LaHg2, (11-20) film, about 8 Å thick, with Ga for the outermost Hg by LDA => vacuum work function 4.03 eV
Pd5Sc4Ca, film, in (110) orientation,, about 9 Å thick (on the ordered crystal's own axes), with Sr for the outermost Ca by PBEsol => electronic density of states near the Fermi level (within about 0.2 eV) 0.624 states/eV per atom
TaPd14Cu [P4/mmm], neutral Cu-on-Pd antisite (site 5 of 5), 32-atom cell, from the pure elements by HSE06 (remark: doubtful: it includes the strain energy of another functional's geometry) => formation energy -0.14 eV
Na2CdSiSe4 [I-4], (100) surface, 10.0 Å film by HSEsol => ionization potential (IP) 6.09 eV
CuNi2TeS5 [Cm, no. 8] by HISS+SOC => electronic density of states near the Fermi level (within about 0.4 eV) 0.353 states/eV per atom
RbAlSbH [R3m], (11-20) surface, 4.4 Å film by r2SCAN+SOC => calculated bandgap 1.87 eV
Y2RhSn [P21/m], (010) surface, 7.7 Å film by TM => electronic density of states near the Fermi level (within about 0.2 eV) 0.707 states/eV per atom
TbC3O6H3 [R3m] by r2SCAN => electronic density of states near the Fermi level (within about 0.4 eV) 0.212 states/eV per atom, spin polarization around the Fermi energy -100 %, largest local magnetic moment (spin contribution) 5.831 μB [expt.: ordered moment = 8.86 μB (for Tb, 1.5 K, neutron powder diffraction in a 3 T field)]
ScZrTi2P2 [I4mm], B substituting for P (next to 4 Sc, 4 Ti and 1 Zr), 1 in 10 by r2SCAN => electronic density of states near the Fermi level (within about 0.4 eV) 0.766 states/eV per atom
NiCo2PdGe2 [P3m1, no. 156] by optB88-vdW => electronic density of states near the Fermi level (within about 0.4 eV) 0.786 states/eV per atom, spin polarization around the Fermi energy -0.54 %, largest local magnetic moment (spin contribution) 0.014 μB
MnHf3Sc3Te2 [P-62m, no. 189] by MACE-MPA-0 (machine-learned potential) => formation energy from the elements -0.57 eV/atom
WTi2C2 [R3m, no. 160] by rVV10 => electronic density of states near the Fermi level (within about 0.4 eV) 0.350 states/eV per atom
AuPd3Sb8 [R-3, no. 148], (0001) slab, 11.3 Å film by r2SCAN => electronic density of states near the Fermi level (within about 0.2 eV) 0.436 states/eV per atom
MoSi7C8 [P3m1, no. 156] by GFN1-xTB (tight binding) => electronic density of states near the Fermi level (within about 0.4 eV) 0.193 states/eV per atom, G_Hill 115.5 GPa, polycrystalline Young's modulus (Hill) 286.5 GPa, elastic stiffness coefficient c11 365.1 GPa, elastic stiffness coefficient c12 120.5 GPa, elastic stiffness coefficient c13 78.77 GPa
beta-gallium telluride, beryllium at the tellurium position (Be(Te)), 25% Be by rVV10 => electronic density of states near the Fermi level (within about 0.4 eV) 0.144 states/eV per atom
CaSb2S4 [P1, no. 1], neutral vacancy on the sulfur sublattice (V(S)) (site 5 of 8), 28-atom cell by GW (G0W0@PBEsol) => calculated widest gap in the density of states around EF 1.762 eV, calculated energy separation between the highest filled and lowest empty states 1.762 eV